Computed values

compound & space group & case & method & remark & result & experiment \\
\hline
InGa3Al3As7 & R3m & - & AM05 & doubtful: it includes the strain energy of another functional's geometry & ΔH$_f$ -0.3 eV per atom & - \\
zinc blende BeS & #216 & +2% equibiaxial strain in (110), other strain components zero & r2SCAN & - & softest optical mode frequency at q = 0 (negative if unstable) 520.1 cm^-1 & - \\
AuCu$_2$In & #123 & - & PBEsol & - & elastic-constant Debye temperature T$_D$ 239.4 K & - \\
GaBiSe4 & Cmmm & - & HSE06 & doubtful: it relaxed to a cell whose proportions differ from the given one's by over 8% & atomic volume 27 Å^3/atom & - \\
Mo2N & R-3m & at 4 GPa & HISS & - & softest optical mode frequency at q = 0 (negative if unstable) 127.3 cm^-1 & - \\
Al2SnSe & I-42d & - & r2SCAN & - & highest zone-center phonon frequency of the computed cell 347.3 cm^-1 & - \\
In$_4$Ga$_2$P$_3$As$_3$ & #156 & 3 GPa & HSE06 & - & atomic volume 24 Å^3/atom & - \\
CrCo$_5$ & #189 & - & PBEsol & doubtful & atomic volume 10 Å^3/atom & - \\
CoPS & P213 & - & PBEsol+U & - & atomic volume 13 Å^3/atom & - \\
YScP$_2$ & #123 & - & PBEsol & - & polycrystalline shear wave velocity 3.970 km/s; elastic-constant Debye temperature T$_D$ 481.1 K & - \\
YGaAl$_3$N$_5$ & #44 & - & LDA & - & atomic volume 12 Å^3/atom & - \\
K$_4$GaBr$_5$ & #79 & - & TASK & - & theoretical band gap 5.0 eV & - \\
MgMnNi4Au2N2 & I4/mmm, #139 & ε_biax = -2% in the (100) plane & HSE03 & not the ground state & N(E) within ~0.2 eV of E$_F$ 0.159 states/eV per atom; spin polarization P close to the Fermi level -19.07 %; maximum local spin moment 3.428 μB & - \\
Li$_2$NbSbO$_6$ & #148 & - & SevenNet-0 (machine-learned potential) & - & elastic constant C$_{44}$ 98.43 GPa; Poisson's ratio (Voigt–Reuss–Hill average) 0.233; longitudinal acoustic velocity (polycrystalline average) 6.976 km/s; polycrystalline shear wave velocity 4.114 km/s; elastic-constant Debye temperature T$_D$ 611.0 K & - \\
MgCdZn$_3$O$_5$ & #160 & - & MACE-MPA-0+D3(BJ) (machine-learned potential) & - & Voigt–Reuss–Hill shear modulus 33.15 GPa; aggregate Young's modulus Y (VRH) 91.13 GPa; elastic constant C$_{11}$ 178.0 GPa; elastic constant C$_{12}$ 91.37 GPa; elastic constant C$_{13}$ 85.70 GPa; elastic constant C$_{33}$ 209.3 GPa & - \\
BaSrFeTaO$_6$ & #216 & - & PBEsol+U+SOC & not the ground state & net magnetic moment μ 0.5 μB/atom & - \\
In$_3$Pb & #221 & - & WC & - & atomic volume 27 Å^3/atom & - \\
WMoC$_2$ & #25 & - & PBEsol & - & ΔH$_f$ -0.2 eV per atom & - \\
MnAu$_2$Ga & #225 & - & r2SCAN & - & net magnetic moment μ 1.1 μB/atom & - \\
AgY$_2$AsTe$_2$ & #119 & cell parameters taken from AgIn$_2$AsTe$_2$ & PET-MAD-S 1.6 (machine-learned potential) & without LO-TO splitting & highest phonon wavenumber at q = 0 (without LO–TO splitting) 237 cm^-1 & - \\
stannite Cu$_2$ZnSiTe$_4$ & #121 & - & BLYP+D3(BJ)-ATM & - & softest optical mode frequency at q = 0 (negative if unstable) 47.24 cm^-1 & - \\
KCuO & #139 & - & r2SCAN & without LO-TO splitting & highest phonon wavenumber at q = 0 (without LO–TO splitting) 608 cm^-1 & - \\
GaAs & P63/mmc & - & HSE06 & doubtful: it includes the strain energy of another functional's geometry & total energy per atom referenced to the zinc-blende (B3) structure 456.1 meV/atom & - \\
Cd$_2$HgSTe$_2$ & #44 & - & HSE06 & - & theoretical direct band gap 0.886 eV & - \\
ZnCdSn$_2$P$_2$As$_2$ & #5 & +3% [001] uniaxial strain & r2SCAN & - & first-shell Sn bond distance (max.) 2.618 Å; average strain perpendicular to the loading direction -0.989 % & - \\
KLiZnTe$_2$ & #119 & - & SOGGA & without LO-TO splitting & highest phonon wavenumber at q = 0 (without LO–TO splitting) 353 cm^-1 & - \\
Mg$_3$PBrI$_2$ & #6 & - & PBEsol & doubtful & direction-averaged hole mass m$_h$ (harmonic mean) 0.612 m0 & - \\
Ga$_2$AlAs$_3$ & #156 & - & r2SCAN & - & theoretical direct band gap 1.245 eV & - \\
In$_2$Ga$_2$As$_3$Sb & #156 & ε$_{biax}$ = +1% in the (0001) plane & PET-OMat-S (machine-learned potential) & - & atomic volume 29 Å^3/atom & - \\
Mg$_2$PbS$_3$ & #164 & - & PBEsol & - & atomic volume 20 Å^3/atom & - \\
Ba$_2$MnTeO$_6$ & #225 & - & TASK & not the ground state & maximum local spin moment 4.533 μB & ordered moment 4.34 μB (for Mn, 2.1 K, neutron powder diffraction) \\
BaPdSn$_2$ & #166 & - & r2SCAN & - & bulk resistivity × MFP, basal plane 18.40 10⁻¹⁶ Ω m²; ρλ along the c-axis 40.91 10⁻¹⁶ Ω m² & - \\